DFT results

[B3LYP] ordered GaAs0.875Sb0.125 (#156), Al on the Ga site (AlGa) (site 8 of 8), doped with 4.17% aluminum (remark: doubtful: the cell isn't fully relaxed): calculated largest energy gap near the Fermi level = 0.437 eV, calculated ε(lowest unoccupied) − ε(highest occupied) = 0.437 eV
[HSE12s] hexagonal diamond silicon (#194), (10-11) facet, d_slab = 10.3 Å, hydrogen termination: calculated Eg = 1.5 eV [lab value: bulk Si (4-layer polytype, P63/mmc): band gap 1.2 eV (optical transmission)]